formula	space group	system	method	remark	result	lab value
wurtzite zinc oxide	P6₃mc	nearest-neighbor Al_Zn–V_Zn pair, charge +1, spin 1, about Cs symmetry, nucleus: Al with 4 O at 1.73 to 1.81 Å, part of the defect, 4.8 Å from the atom with the most spin	hybrid DFT (HSE06)	the isotropic part lacks core polarization	principal ²⁷Al hyperfine coupling of smallest magnitude 0.06 MHz; intermediate-magnitude principal value of the ²⁷Al hyperfine tensor -0.37 MHz; largest-magnitude principal value of the ²⁷Al hyperfine tensor -0.37 MHz	-
gas-phase dissociative ionization e⁻ + ZrCl3(SMe) → ZrCl3 + SMe⁺ + 2 e⁻	-	-	PBE0-D3(BJ)//ωB97X-D3(BJ)	not checked against measurements	thermodynamic threshold energy at 0 K 12.65 eV	-
hydrolytic Si–Ge cleavage facilitated by aqueous ethylenediamine in a Si(GeH₃)(OH)₂-GeH₃ cluster representing SiGe	-	associative attack at 1 molar etchant, with 3 more water molecules included explicitly	ωB97M-V/SMD//B3LYP-D4	this method missed its lab check; ωB97M-V's barriers for Ge and SiGe are far above those from measured etch rates	ΔG‡ component at 25 °C from the electronic energy in vacuum -40.1 kJ/mol; solvation contribution to the Gibbs free energy of activation (implicit solvent, 25 °C) 17.4 kJ/mol; ΔZPVE term in ΔG‡ (25 °C) 3.6 kJ/mol; thermal enthalpy term in the activation free energy at 25 °C -3.1 kJ/mol; -TΔS term in the Gibbs free energy barrier at 25 °C 61.8 kJ/mol	-
a-InGaZnO₄ (low density, 4.75 g/cc)	-	O atom (bonded to 1 In, 2 Ga and 1 Zn; to 1 In and 2 Ga without the defect; 2.77 Å from the defect) at an O vacancy holding two H (charge +2; as one H on metal and a hydroxyl; the missing O was bonded to 2 In, 1 Ga and 1 Zn; nearest metals Zn at 2.0 Å, Ga at 2.1 Å, In at 2.6 Å, In at 2.7 Å and Ga at 3.3 Å)	LAK on r2SCAN geometries	such values missed their lab check; a learned potential made the glass	C_Q(¹⁷O) 3.18 MHz	-
In-Ga-Zn oxide (amorphous, 1:3:2 metal atomic ratio)	-	O atom (bonded to 1 In and 2 Ga; 3.86 Å from the defect) at interstitial H (charge +1; as a hydroxyl; nearest metals Ga at 2.3 Å, Zn at 2.4 Å, Zn at 2.7 Å, Zn at 2.7 Å and Ga at 3.2 Å)	DFT (r2SCAN)	such values missed their lab check; a learned potential made the glass	C_Q(¹⁷O) -2.70 MHz; electric-field-gradient (EFG) asymmetry η 0.69	-
Pd2Si	P-62m	free-standing 0.32 nm thick (11-20) film, 5 atomic layers, unlike faces with the top one Pd-terminated and cut 0.44 Å above the next Pd layer, 300 K, current along [0001]	RPBE on rescaled r2SCAN geometries	not checked against measurements	ballistic conductance per unit width 2.09 G₀/nm; ballistic Landauer conductance per cross-sectional area G/A 0.492 ×10¹⁵ S/m²; area-normalized ballistic conductance relative to bulk 1.04; σ/σ_bulk in the constant relaxation time approximation with τ = τ_bulk 0.570	-
α-quartz silica	P3₂21	nearest-neighbor C_Si–Sn_Si pair, charge +1, spin 1/2, about C1 symmetry, nucleus: O with 1 Si at 1.67 Å, with the most spin	hybrid DFT (HSE06)	-	¹⁷O isotropic hyperfine coupling constant -40.2 MHz; A_dip(¹⁷O) (A∥ = A_iso + 2A_dip) -135 MHz; ¹⁷O quadrupolar coupling constant C_Q -15.8 MHz; EFG asymmetry (V_xx − V_yy)/V_zz 0.50; N↑ − N↓ in the atom's Voronoi cell 0.930 electrons; net s-electron spin within the atom's projector augmented-wave sphere 0.012 electrons	-
gaseous c-C2H4O	-	name: ethylene oxide	CCSD(T)//ωB97X-D3(BJ)	not checked against measurements; the ion is at best metastable	adiabatic electron affinity (AEA) for forming the rearranged anion -0.71 eV; vertical detachment energy of the isomerized anion 1.71 eV	-
HfO₂ (polar orthorhombic, Pca2_1) co-doped with La on 6.25% and Ce on 3.12% of cation sites, with charge-compensating vacancies on 1.56% of the O sublattice	-	all stresses relaxed to zero, one SQS model Hf₂₉La₂CeO₆₃, homogeneous (not domain-wall) switching with polar and spacer layers swapped	DFT (r2SCAN)	not checked against measurements; another path to the same state is lower	energy barrier for polarization reversal 57.6 meV per formula unit	-
gaseous ReO3H⁻	-	doublet, anion of: hydridotrioxorhenium	ωB97X-D3(BJ)	-	zero-point energy correction 0.413 eV; lowest harmonic vibrational wavenumber 190 1/cm; highest harmonic vibrational frequency 2123 1/cm	-
product complex for the gas-phase ligand-exchange reaction ZrF₄ + Si₂H₆ → ZrHF₃ + SiH₃SiH₂F	-	2S+1 = 1	PBE0-D3(BJ)//ωB97X-D3(BJ)	not checked against measurements	H_rel (298 K, separated reactants as zero) 66.5 kJ/mol	-
Co_Si at the (112)[11̄0] STGB in C11b MoSi₂	-	solute coverage 1.22 atoms/nm²	PBEsol + Landauer transport	the same calculation in r2SCAN missed its lab check on pure metals' clean boundaries; what a magnetic solute adds depends strongly on the functional; the functionals differ on the solute's moment; may not be converged; sensitive to the cell, as the crystal has few channels	specific resistance of the spin-up channel 139 fΩ m²; specific resistance for spin-down electrons 44.6 fΩ m²	-
CaF2-type nickel disilicide	-	In_Si	DFT (PBEsol)	not checked against measurements	relaxation volume ΔV_rel 8.4 Å³; slope of the defect formation energy versus biaxial strain in the (001) plane (tensile positive) -48 meV/%; formation energy change per unit tensile strain under [100] uniaxial stress -14 meV/%	-
beta-Si3N4	P63/m	Pd on Si's site	G0W0 from r2SCAN + r2SCAN relaxation energies	less sure for a partly filled d or f shell; an unsure finite-size correction; the host's gap may be too narrow; not converged with the cell's size; not checked against measurements	(−3/−4) defect level above the top of the valence band 4.87 eV	-
Al(C2H5)2Cp adsorbed on Al-terminated Al3Ti(110)	-	-	detailed balance with unit sticking on optB88-vdW//rev-vdW-DF2	the same calculation in rev-vdW-DF2 missed its lab check on binding energies	log10 of the rate constant for desorption in s⁻¹ at 200 °C 7.3; log10 of the rate constant for desorption in s⁻¹ at 300 °C 9.2; log10 of the rate constant for desorption in s⁻¹ at 400 °C 10.5	-
glassy Ga₂O₃	-	Ga atom (bonded to 5 O; 2.96 Å from the defect) at an O vacancy holding one H (charge +1; as H on metal; the missing O was bonded to 3 Ga; nearest metals Ga at 1.8 Å, Ga at 1.9 Å, Ga at 2.4 Å, Ga at 3.3 Å and Ga at 3.6 Å)	HSE06 on r2SCAN geometries	such values missed their lab check; a learned potential made the glass	C_Q (e²qQ/h) of ⁷¹Ga 13.7 MHz	-
free-standing monolayer h-BN with a four-atom hole (one N and its three neighbours) whose 6 rim atoms are O-substituted, plus one adsorbed Y atom	-	adatom at its binding site	r2SCAN+rVV10	-	electrons lost by Y according to Bader charge analysis 1.08 e; Hirshfeld magnetic moment of Y 0.22 μB; total magnetisation 1 μB; nearest-neighbor Y–O distance 2.37 Å; nearest-neighbor Y–B distance 2.65 Å	-
pristine aluminum (111) surface	-	recoil ejection of Al from the surface, kick 25° from the outward normal at a random open azimuth to the Al atom, which has 9 Al-Al bonds to the surface and is outermost, 0.83 nm² cell at 0 K, one trajectory after a recoil of 5.38 eV	r2SCAN molecular dynamics	-	potential energy gained by the system at time 75.45 fs 3.19 eV; potential energy gained by the system at time 92.78 fs 3.63 eV; potential energy gained by the system at time 115.39 fs 3.95 eV; potential energy gained by the system at time 140.2 fs 4.15 eV	-
the gas-phase dissociative ionization e⁻ + As(NMe2)2 → As(NMe2) + NMe2⁺ + 2 e⁻	-	-	CCSD(T)//ωB97X-D3(BJ)	not checked against measurements; a ground state's spin is unsure; the ion is taken intact, though it has a lower isomer	thermodynamic threshold energy at 0 K 11.32 eV	-
hydrogenated amorphous silicon carbide (SiC:H) with 42% H (modelled as Si40C44H60)	-	reaction Si-C + NH3 → Si-NH2 + H-C of one molecule with one Si-C bond, at one 1.9 Å bond picked as typical, with the attacked Si bonded to 4 C, and the leaving C to 2 H and 2 Si at angles of 106°, 108° and 109° to the bond	PBE0-D3(BJ) on r2SCAN+rVV10 geometries	the glass is a bond-switching model	calculated zone-centre energy gap of the cell prior to the molecule's arrival 4.47 eV; calculated cell bandgap at the Γ point with the molecule adjacent, prior to reaction 4.46 eV; calculated band gap E_g at Γ for the transition structure 3.90 eV; calculated E_g (supercell, Γ, product state) 4.46 eV	-
the reaction cyclo[C(CHCH2)CHCHCHCH]* + O* → cyclo[C(CHCH)CHCHCHCH]* + OH* on Ru(0001)	-	-	rev-vdW-DF2	not checked against measurements	ΔE_rxn (species adsorbed separately) 0.55 eV	-
ZrAu4	Pnma	r2SCAN structure, axes b < a < c	DFT (r2SCAN)	-	(ρ₀λ)_a, constant mean free path 24.2 ×10⁻¹⁶ Ω m²; ρ₀λ product along b (constant mean free path approximation) 16.5 ×10⁻¹⁶ Ω m²; ρλ along the c axis at constant λ 24.3 ×10⁻¹⁶ Ω m²; ρ·λ (constant-MFP model, with ρ taken as 3/Tr σ) 20.9 ×10⁻¹⁶ Ω m²	-
TiN (100), bare	-	bis(tert-butylimido)bis(dimethylamido)molybdenum adsorbed on a full inhibitor layer of trimethoxy(propyl)silane (bound by Si(nPr)(OMe)3 → SiC5H13O2* + CH3O*; 1.7 per nm²), less one molecule per cell,, 1.78 nm² periodic slab, gas held at 10 Pa	transition-state theory on r2SCAN+rVV10	not checked against measurements; with estimated vibrations	log10(equilibrium coverage) of the molecularly adsorbed species at 250 °C, as a fraction of sites and with reactions neglected -7.7	-
MgAg2Cd	Fm-3m	-	RPBE	-	a-axis lattice constant 6.8101 Å	a = 6.639 Å (diffraction)
V_O + H near the interface of a-Al₂O₃ on a-In₃GaZn₂O₈	-	0.4 angstroms inside the Al₂O₃ (amorphous) from interface 2	DFT (r2SCAN)	one site in one model; one charge is only metastable; the passivant doesn't stay bonded at the defect; a nearby site is lower; a lower state of another sort isn't counted; includes a wider rearrangement of the stack; its depth differs with its charge; the same calculation in HSE06 missed its lab check	+3/+2 CTL referenced to the VBM of amorphous In₃GaZn₂O₈ 2.16 eV; +3/+1 CTL referenced to the VBM of amorphous In₃GaZn₂O₈ 1.33 eV	-
gas-phase reaction BEtCl2 → BEtCl + Cl	-	-	PBE0-D3(BJ)	-	B-Cl bond length to the leaving ligand in the reactant 1.754 Å; Wiberg-Mayer bond order to the leaving group (total) 1.21; relaxed force constant (1/compliance constant) of the scissile bond 336 N/m; q_Bader(leaving ligand) in the reactant -0.71 e; D_e to unrelaxed fragments 512 kJ/mol	-
YF3(010)	-	ligand transfer F* + Al(CH3)3 → CH3* + AlF(CH3)2, which hands CH3 to a top Y atom (originally bonded to 8 F), 1.66 nm² cell	r2SCAN+rVV10	-	d(C–Y) of the new bond in the product 2.58 Å	-
corundum (aluminum oxide)	-	nearest-neighbor Ge_Al–Hᵢ pair, charge state -2, C3 symmetry	PBEsol at r2SCAN's lattice	-	hydrogen–germanium bond distance in the defect center 1.557 Å	-
a-HfO₂ with an areal fluorine density of 6.7×10¹⁴ cm⁻²	-	reaction Hf(CH3)3* + F* + Al(CH3)3(g) → Hf(CH3)4* + AlF(CH3)2(g) at a top Hf atom (originally bonded to 5 F and 1 O), 1.19 nm² surface cell	r2SCAN+rVV10	not checked against measurements; a state may be metastable; one patch of a glass that a learned potential made; the surface is metastable, as it has a lower form	ΔE of ligand uptake 1.19 eV	-
the gas-phase dissociative electron attachment e⁻ + AlI → Al⁻ + I	-	-	B2GP-PLYP-D3(BJ)//ωB97X-D3(BJ)	not checked against measurements	thermodynamic threshold energy at 0 K 3.40 eV	-
the gas-phase oxidative addition Pt(acac)2 + HCl → PtH(acac)2Cl	-	acac: acetylacetonate	PW6B95-D3(BJ)//ωB97X-D3(BJ)	the same calculation in ωB97M-V missed its lab check on transition metals' reaction enthalpies; a species has a lower, rearranged form	enthalpy change of the reaction at 298 K 26.5 kJ/mol	-
an isolated pair of neutral O and P atoms	-	lowest electronic state found, head-on collision, by centre-of-mass energy	scalar-relativistic CCSD(T)	not checked against measurements	minimum approach distance at an energy of 1 eV 1.145 Å; minimum approach distance at an energy of 3 eV 1.115 Å; minimum approach distance at an energy of 10 eV 1.039 Å; minimum approach distance at an energy of 30 eV 0.919 Å; minimum approach distance at an energy of 100 eV 0.738 Å; minimum approach distance at an energy of 300 eV 0.513 Å	-